Calculated properties

CuPN2 in I-42d was studied in DD-PBE0, where its computed min. direct gap equals 3.546 eV and its median ħω of optical transitions equals 9.793 eV.

Within r²SCAN+D4, C5H10CdN4O4S2 in P212121 (at 6 GPa) is found to have a computed min. direct gap of 4.314 eV.

Within PBE0, K2Cu2STe in Amm2 is found to have a computed min. direct gap of 3.243 eV.

brookite titania (shear strain of +1.8% between the [001] and [100] directions) was studied in RS-DDH, where its computed min. direct gap equals 3.688 eV. Experimentally, unstrained TiO2 (brookite, Pbca) has a band gap of 3.2 eV (direct).

AlBP2 in R3m was studied in DFT (PBEsol), where its computed min. direct gap equals 1.195 eV.

Within GW (G₀W₀@r²SCAN), Ca2SnTe3 in P-3m1 is found to have a computed min. direct gap of 2.025 eV.

C16H6F4N2O2 in P2_1/c (P = 4 GPa) was studied in HSE06+D3(BJ) (remark: doubtful: the cell isn't fully relaxed), where its computed min. direct gap equals 1.691 eV and its directionally averaged hole effective mass (harmonic mean) equals 3.293 m0.

Within HLE17, SrCuSeF in P4/nmm (-0.75% biaxial strain parallel to (001)) is found to have a computed min. direct gap of 2.325 eV. In the lab, SrCuSeF (P4/nmm) shows a band gap of 2.8 eV (film, UV-vis-NIR optical transmission).

CuLi2IrH6 in P-3m1 was studied in DFT (r2SCAN), where its computed min. direct gap equals 1.690 eV.

Within DFT (r2SCAN), Pb4CdTe5 in I4/mmm (ε_biax = +2% in the (001) plane, all other strains zero) is found to have a computed min. direct gap of 1.155 eV.

nitrogen in C222_1 was studied in M06-SX, where its computed min. direct gap equals 10.49 eV and its median ħω of optical transitions equals 14.88 eV. Experimentally, N2 (Pa-3) has an optical gap of 8.5 eV (film, 6 K, VUV absorption).

Within GW (G₀W₀@r²SCAN), α-mercuric sulfide (shear strain of +1.5% between the [1-100] and [11-20] directions) is found to have a computed min. direct gap of 2.813 eV. In the lab, unstrained HgS (cinnabar (alpha), P3121) shows a band gap of 2.1 eV (direct).